Formula & Space group & Case & Method & Remark & Result & measured \\
\hline
trigonal Si2CGe & P3m1, no. 156 & substitutional B on the C site (B_C) (site 2 of 2), B doping level: 25% & DFT-r2SCAN & - & cell length a 3.463 Å; lattice parameter c 11.89 Å; mean dopant–neighbour distance over the 4 closest atoms 2.045 Å; relative change in mean atomic volume 1.147 % & - \\
monoclinic Ga3Al2As5 & Cm, no. 8 & substitutional Zn on the Ga site (Zn_Ga) (site 2 of 2), 1/9 substitution & DFT-PBE & - & cell length a 7.019 Å; length of lattice vector b 20.36 Å; lattice parameter c 4.058 Å; mean dopant–neighbour distance over the 4 closest atoms 2.473 Å; relative change in mean atomic volume -0.292 % & - \\
tetragonal Lu2NbVO8 & I-4, no. 82 & - & DFT-PBEsol & - & cell length a 5.047 Å & - \\
α-Sr3P2O8 & - & substitutional F on the O site (F_O) (2-fold site), F doping level: 12.5% & DFT-r2SCAN & - & cell length a 5.396 Å; lattice parameter c 20.33 Å; mean distance between the dopant and the closest atom 2.268 Å; relative change in mean atomic volume 3.365 % & - \\
Ga3P2As & Cm & - & DFT-PBE & - & cell length a 13.09 Å; length of lattice vector b 3.949 Å; lattice parameter c 11.17 Å; β angle of the conventional unit cell 115.2 degrees & - \\
tetragonal ZrTi4N5 & I4/m, no. 87 & - & DFT-PBEsol & - & cell length a 6.775 Å; lattice parameter c 4.292 Å & - \\
rhombohedral CdSnPBi & R3m, no. 160 & substitutional Ga on the Sn site (Ga_Sn), 1/7 substitution & DFT-PBE & - & cell length a 4.446 Å; lattice parameter c 22.38 Å; mean distance between the dopant and the closest atom 2.324 Å; relative change in mean atomic volume -1.743 % & - \\
1T-hafnium(IV) selenide & P-3m1, no. 164 & substitutional P on the Se site (P_Se), P doping level: 25% & PBE+D3(BJ) & - & cell length a 3.642 Å; lattice parameter c 5.895 Å; mean dopant–neighbour distance over the 3 closest atoms 2.590 Å; relative change in mean atomic volume -6.639 % & - \\
Hf3C2N & I4/mmm & - & DFT-PBEsol & - & cell length a 3.233 Å; lattice parameter c 13.73 Å; mass per unit volume 13.27 g/cm³; nearest-neighbor distance averaged over all atoms 2.277 Å; shortest nearest-neighbor distance 2.268 Å & - \\
cubic Mn3InC & Pm-3m, no. 221 & - & DFT-PBEsol & - & cell length a 3.860 Å; mass per unit volume 8.421 g/cm³; nearest-neighbor distance averaged over all atoms 2.090 Å; average distance d_avg from In to the 12 nearest atoms 2.729 Å & a = 3.997 Å (room-temperature powder XRD) \\
2H-zinc monosulfide & - & - & DFT-PBEsol & - & cell length a 3.783 Å; lattice parameter c 6.211 Å & a = 3.81, c = 6.23 Å (wurtzite) \\
ThCr2Si2-type BaRh2As2 & - & - & DFT-r2SCAN & - & cell length a 4.053 Å; lattice parameter c 13.03 Å; mass per unit volume 7.646 g/cm³; nearest-neighbor distance averaged over all atoms 2.644 Å; shortest nearest-neighbor distance 2.447 Å & a = 4.056, c = 12.797 Å (tetragonal ThCr2Si2 type, 293 K, single crystal X-ray diffraction) \\
MgZnO2 & C2/m & - & DFT-PBEsol & - & cell length a 9.951 Å; length of lattice vector b 3.002 Å; lattice parameter c 5.183 Å; mass per unit volume 5.301 g/cm³; nearest-neighbor distance averaged over all atoms 2.108 Å; β angle of the conventional unit cell 99.99 degrees & - \\
GeSb2SeTe3 & R3m & - & rev-vdW-DF2 & - & cell length a 4.219 Å; lattice parameter c 40.71 Å & - \\
Na4Au2CSe & Amm2 & P substituting for Se, 1 in 4 & DFT-PBEsol & - & cell length a 6.189 Å; length of lattice vector b 8.588 Å; lattice parameter c 6.219 Å; mean dopant–neighbour distance over the 6 closest atoms 2.739 Å; relative change in mean atomic volume 2.636 % & - \\
MoSi4C5 & P3m1 & As substituting for C (site 3 of 5), 1 in 20 & DFT-r2SCAN & - & cell length a 3.108 Å; lattice parameter c 13.38 Å; mean dopant–neighbour distance over the 4 closest atoms 2.394 Å; relative change in mean atomic volume 3.245 % & - \\
HfZr3O8 & Pmm2 & - & DFT-PBE & - & cell length a 3.617 Å; length of lattice vector b 7.233 Å; lattice parameter c 5.278 Å & - \\
TaRhTe4 & - & sheet & DFT-PBE & - & cell length a 3.781 Å; length of lattice vector b 12.65 Å; nearest-neighbor distance averaged over all atoms 2.706 Å; vertical height h between the lowest and highest atoms 4.014 Å; average distance d_avg from Te to the 3 nearest atoms 2.754 Å & - \\
triclinic GeSnSi4N8 & P1, no. 1 & substitutional Ga on the Si site (Ga_Si) (site 4 of 4), 1/8 substitution & DFT-PBEsol & - & cell length a 5.800 Å; length of lattice vector b 5.850 Å; lattice parameter c 5.852 Å; mean dopant–neighbour distance over the 4 closest atoms 1.970 Å; relative change in mean atomic volume 1.792 % & - \\
trigonal WMoS2Se2 & P3m1, no. 156 & substitutional Sc on the W site (Sc_W), 1/4 substitution & r2SCAN+D3(BJ) & - & cell length a 3.285 Å; lattice parameter c 12.55 Å; mean dopant–neighbour distance over the 6 closest atoms 2.548 Å; relative change in mean atomic volume 2.273 % & - \\
monoclinic AgAl6 & C2/m, no. 12 & - & DFT-PBEsol & - & cell length a 8.763 Å; length of lattice vector b 4.054 Å; lattice parameter c 6.499 Å & - \\
monoclinic SiC (carborundum) & Cm, no. 8 & - & DFT-PBEsol & - & cell length a 16.17 Å; length of lattice vector b 3.085 Å; lattice parameter c 5.430 Å; β angle of the conventional unit cell 109.2 degrees & - \\
ε-FeSi & P213 & - & DFT-PBEsol & - & cell length a 4.403 Å; mass per unit volume 6.532 g/cm³; nearest-neighbor distance averaged over all atoms 2.257 Å; shortest nearest-neighbor distance 2.257 Å & a = 4.489 Å (cubic), density = 6.1 g/cm³ \\
monoclinic ZrPtP2F2 & Pm, no. 6 & - & PBE+D3(BJ) & doubtful & cell length a 4.599 Å; length of lattice vector b 3.611 Å; lattice parameter c 6.494 Å; average interlayer distance d 6.490 Å & - \\
shcherbinaite (divanadium pentoxide) & - & substitutional N on the O site (N_O) (1-fold site), N doping level: 10% & PBE+D3(BJ) & - & cell length a 3.585 Å; length of lattice vector b 11.86 Å; lattice parameter c 4.138 Å; mean distance between the dopant and the closest atom 1.682 Å; relative change in mean atomic volume -2.263 % & - \\
InGaSb2 & P1 & Cd substituting for In (site 1 of 3), 1 in 6 & DFT-PBEsol & - & cell length a 4.426 Å; length of lattice vector b 7.753 Å; lattice parameter c 11.80 Å; mean dopant–neighbour distance over the 4 closest atoms 2.754 Å; relative change in mean atomic volume -0.878 % & - \\
monoclinic In3Al2PAs4 & Cm, no. 8 & - & DFT-PBE & - & cell length a 13.95 Å; length of lattice vector b 4.211 Å; lattice parameter c 10.29 Å; mass per unit volume 4.598 g/cm³; nearest-neighbor distance averaged over all atoms 2.502 Å; β angle of the conventional unit cell 119.4 degrees & - \\
orthorhombic TiPtSiGe & Pmn21, no. 31 & - & DFT-PBE & - & cell length a 3.620 Å; length of lattice vector b 5.595 Å; lattice parameter c 6.377 Å; mass per unit volume 8.836 g/cm³; nearest-neighbor distance averaged over all atoms 2.567 Å; shortest nearest-neighbor distance 2.554 Å & - \\
monoclinic SiGe & Cm, no. 8 & substitutional In on the Si site (In_Si) (site 4 of 5), 1/15 substitution & DFT-PBEsol & - & cell length a 6.862 Å; length of lattice vector b 3.965 Å; lattice parameter c 16.22 Å; mean dopant–neighbour distance over the 4 closest atoms 2.546 Å; relative change in mean atomic volume 1.799 % & - \\
orthorhombic CdMg3O4 & Amm2, no. 38 & - & DFT-PBEsol & - & cell length a 3.326 Å; length of lattice vector b 7.903 Å; lattice parameter c 8.221 Å & - \\
orthorhombic YSc2AlN4 & Pmmm, no. 47 & substitutional C on the N site (C_N) (next to 2 Al and 4 Sc), 1/16 substitution & DFT (LDA) & - & cell length a 3.126 Å; length of lattice vector b 4.565 Å; lattice parameter c 6.257 Å; mean dopant–neighbour distance over the 6 closest atoms 2.199 Å; relative change in mean atomic volume 0.685 % & - \\
3R-tungsten(IV) sulfide & R3m, no. 160 & substitutional Mo on the W site (Mo_W), 1/16 substitution & PBE+D3(BJ) & - & cell length a 3.157 Å; lattice parameter c 18.11 Å; mean dopant–neighbour distance over the 6 closest atoms 2.406 Å; relative change in mean atomic volume -0.071 % & - \\